Computed values

[HSE06] CoIrRu4Si2 (space group #115) (remark: doubtful): E_f = -0.19 eV per atom
[PBEsol] O5Ta2 (space group #55), uniaxial [100] strain of +1%: average volume per atom = 17.5 Å³/atom; vs observed: unstrained O5Ta2 (Pmmm): volume 12.73 Å³/atom (diffraction)
[r2SCAN] Nb2RhTa3 (space group #123), (001)-plane biaxial strain: -0.75%: lattice parameter along the a axis = 3.243 Å, c = 9.792 Å, density = 13.41 g/cm^3, average distance from each atom to its closest neighbor = 2.806 Å, minimum first-shell distance around Nb = 2.823 Å, maximum distance from Nb to its first-shell neighbors = 3.341 Å
[r2SCAN] Hf5N8Sn (space group #216): effective mass of electrons = 0.40 m₀